Calculated properties

Compound	Symmetry	Functional	Result	experiment
chalcopyrite copper aluminum diselenide	-	HSE06	calculated smallest direct gap 2.33 eV	band gap 2.5 eV (optical absorption and thermoreflectance)
GeSbO3(AsO4)	P21	r2SCAN+rVV10, averaged at 300 K	average effective mass of holes 5.72 mₑ	-